1. Si2GeSn [P3m1]: GFN1-xTB (tight binding) volume 25.1 Å3/atom
2. Bi [P4/nmm]: DFT-LDA (remark: doubtful) average DOS within approximately ±0.4 eV of the Fermi level 0.545 states/eV per atom
3. HfWSe2Te2 [P-6m2, hexagonal]: PBE+D3(BJ) ΔHf -0.49 eV atom⁻¹
4. NbVO4 [I-4m2, tetragonal], opposite spins on successive (110) layers: DFT (PBEsol) largest local magnetic moment (spin contribution) 1.112 μB, relative energy vs. FM start 123.0 meV per V atom
5. HgTi2N2 [P4mm, tetragonal], external pressure of 10 GPa: PW91 computed electronic band gap 0.00 eV
6. AlScY2O6 [I4/m, tetragonal]: MACE-MPA-0 (machine-learned potential) ΔHf -3.45 eV atom⁻¹
7. Ru2SnPb3O9 [P4/mmm, tetragonal], under biaxial strain of +1% in the (110) plane: DFT (PBE) (remark: doubtful: the average over energy may be far from the value at the Fermi level itself, and can even change the other way) average DOS within approximately ±0.4 eV of the Fermi level 0.354 states/eV per atom, spin polarisation in the vicinity of the Fermi level -19.84 %
8. MnCuSb [I-4m2, tetragonal], under biaxial strain of +1% in the (100) plane: DFT (PBE) largest local magnetic moment (spin contribution) 3.934 μB, energy relative to the unstrained structure 1.548 meV per atom, avg. in-plane stress (+ = tension) 1.291 GPa; vs experiment: unstrained MnCuSb (F-43m): ordered moment = 3.4 μB (for Mn, 10 K, time-of-flight neutron powder diffraction refinement)
9. Co3Ir2 [Immm, orthorhombic], under biaxial strain of -2.25% in the (001) plane: r2SCAN meta-GGA average DOS within approximately ±0.2 eV of the Fermi level 0.991 states/eV per atom, spin polarisation in the vicinity of the Fermi level -36.47 %, largest local magnetic moment (spin contribution) 1.958 μB
10. B4N3P [P-6m2, hexagonal]: GFN1-xTB (tight binding) (remark: doubtful: it relaxed to a cell whose proportions differ from the given one's by over 8%) softest optical mode frequency at q = 0 (negative if unstable) -734.4 cm-1
11. Ta5NbV2C8 [P2/m]: DFT (PBE) average DOS within approximately ±0.4 eV of the Fermi level 0.393 states/eV per atom
12. CoBi2TiO6 [C2/c]: PBE+U net spin moment 0.00 μ_B/atom